Calculations on CdZnSeTe in P3m1 (+2.4% uniaxial strain along [11-20]) with Stillinger-Weber (force field) yield a lowest optical-branch frequency at the BZ center (negative for an imaginary mode) of 68.24 cm-1.

With SevenNet-0 (machine-learned potential), we obtain for B20 CoGe in P213 (at 20 GPa) a lowest optical-branch frequency at the BZ center (negative for an imaginary mode) of 126.5 cm-1.

Calculations on cubic TiC (-2% uniaxial strain along [001]) with GFN1-xTB (tight binding) yield a lowest optical-branch frequency at the BZ center (negative for an imaginary mode) of 361.6 cm-1.

Calculations on 1T-TaS2 with r2SCAN+rVV10 yield a lowest optical-branch frequency at the BZ center (negative for an imaginary mode) of 222.5 cm-1.

Calculations on Si2GeO6 in C2 (+0.8% biaxial strain in the (010) plane) with rigid-ion Morse (force field) yield a lowest optical-branch frequency at the BZ center (negative for an imaginary mode) of 131.3 cm-1.

With MACE-MPA-0 (machine-learned potential), we obtain for MgBaS2 in R-3m a lowest optical-branch frequency at the BZ center (negative for an imaginary mode) of 103.9 cm-1.

With PET-OMat-S (machine-learned potential), we obtain for 2H-AgCoO2 in P63/mmc a lowest optical-branch frequency at the BZ center (negative for an imaginary mode) of 42.02 cm-1.

Calculations on YScSi2O7 in C2 with DFT (r2SCAN) yield a lowest optical-branch frequency at the BZ center (negative for an imaginary mode) of 124.7 cm-1.

Calculations on NiCoPt2Si8 in R3m with SevenNet-l3i5 (machine-learned potential) yield a lowest optical-branch frequency at the BZ center (negative for an imaginary mode) of 30.17 cm-1.

With DFT (PBE), we obtain for SrGaGeH in P3m1 a lowest optical-branch frequency at the BZ center (negative for an imaginary mode) of 108.8 cm-1.

With DFT (r2SCAN), we obtain for Ti4CN3 in Pm-3m a lowest optical-branch frequency at the BZ center (negative for an imaginary mode) of 277.8 cm-1.

With rigid-ion Morse (force field), we obtain for tetragonal SrTiO3 in I4/mcm (-2% biaxial strain in the (001) plane) (remark: doubtful) a lowest optical-branch frequency at the BZ center (negative for an imaginary mode) of 173.3 cm-1.

With MACE-MPA-0 (machine-learned potential), we obtain for InCuCo in P3m1 a lowest optical-branch frequency at the BZ center (negative for an imaginary mode) of 33.76 cm-1.

Calculations on HfTe2 in P-3m1 with vdW-DF yield a lowest optical-branch frequency at the BZ center (negative for an imaginary mode) of 77.84 cm-1.

Calculations on LaLi3 in Pm-3m with DFT (PBEsol) yield a lowest optical-branch frequency at the BZ center (negative for an imaginary mode) of -46.53 cm-1.

Calculations on GaBAs2 in P-4m2 with PET-OMAD-S+D3(BJ) (machine-learned potential) yield a lowest optical-branch frequency at the BZ center (negative for an imaginary mode) of 102.0 cm-1.

With Stillinger-Weber (force field), we obtain for Cd2SeTe in P3m1 a lowest optical-branch frequency at the BZ center (negative for an imaginary mode) of 62.57 cm-1.

Calculations on Al2ScLuO6 in Fm-3m with DFT (PBEsol) yield a lowest optical-branch frequency at the BZ center (negative for an imaginary mode) of -363.2 cm-1 and an average electronic part of the relative permittivity of 5.601.

With MACE-MPA-0 (machine-learned potential), we obtain for CuPt-ordered AlGaAs2 (at 1.5 GPa) a lowest optical-branch frequency at the BZ center (negative for an imaginary mode) of 71.28 cm-1.

With DFT-LDA, we obtain for NaBiTi2O6 in P4mm a lowest optical-branch frequency at the BZ center (negative for an imaginary mode) of 51.51 cm-1, an average electronic part of the relative permittivity of 6.131, a n_avg (long-wavelength limit, mean over directions) of 2.476 and a Δn (n_e − n_o) of -0.088. As measured, Na0.5Bi0.5TiO3 (alloy, R3c) has a refractive index of 2.346 (film, at 2066 nm, ellipsometry).

With PET-OMAD-S (machine-learned potential), we obtain for FeSi-type RuSi in P213 a lowest optical-branch frequency at the BZ center (negative for an imaginary mode) of 138.1 cm-1.

Calculations on HgCdS2 in P-4m2 (+4.5% shear strain between [110] and [001]) with DFT (r2SCAN) yield a lowest optical-branch frequency at the BZ center (negative for an imaginary mode) of 31.25 cm-1.

With PET-OMAD-S (machine-learned potential), we obtain for CdMgF4 in Cmmm (-3% biaxial strain in the (010) plane) a lowest optical-branch frequency at the BZ center (negative for an imaginary mode) of -89.26 cm-1.

With Tersoff (force field), we obtain for Ge5Si in P-3m1 (-3% biaxial strain in the (0001) plane) a lowest optical-branch frequency at the BZ center (negative for an imaginary mode) of 56.53 cm-1.

With DFT (r2SCAN), we obtain for antiperovskite La3InN in Pm-3m (-1% biaxial strain in the (001) plane) a lowest optical-branch frequency at the BZ center (negative for an imaginary mode) of 81.49 cm-1.

Calculations on Zn3CdS2Se2 in P3m1 (on the lattice of MgZn3S2Se2) with PET-OMAD-S (machine-learned potential) yield a lowest optical-branch frequency at the BZ center (negative for an imaginary mode) of 34.68 cm-1.

Calculations on AgTl in P4/mmm with DFT-LDA yield a lowest optical-branch frequency at the BZ center (negative for an imaginary mode) of 81.54 cm-1.

Calculations on HgZn5SeTe5 in P3m1 with Stillinger-Weber (force field) yield a lowest optical-branch frequency at the BZ center (negative for an imaginary mode) of 26.38 cm-1.

With MACE-MPA-0 (machine-learned potential), we obtain for Ga in Cmce (-0.8% uniaxial strain along [010]) a lowest optical-branch frequency at the BZ center (negative for an imaginary mode) of 60.20 cm-1.

Calculations on ZnMg3O4 in Pmm2 (+1.5% biaxial strain in the (010) plane) with DFT (PBEsol) yield a lowest optical-branch frequency at the BZ center (negative for an imaginary mode) of 94.28 cm-1, an average electronic part of the relative permittivity of 3.415 and a n_avg (long-wavelength limit, mean over directions) of 1.848.

Calculations on Sn2GeSi in P-4m2 (-1.5% biaxial strain in the (001) plane, other dimensions held) with PBE+D3 yield a lowest optical-branch frequency at the BZ center (negative for an imaginary mode) of 52.67 cm-1.

With PET-OMat-S (machine-learned potential), we obtain for AlIn2P2As in P3m1 a lowest optical-branch frequency at the BZ center (negative for an imaginary mode) of 44.67 cm-1.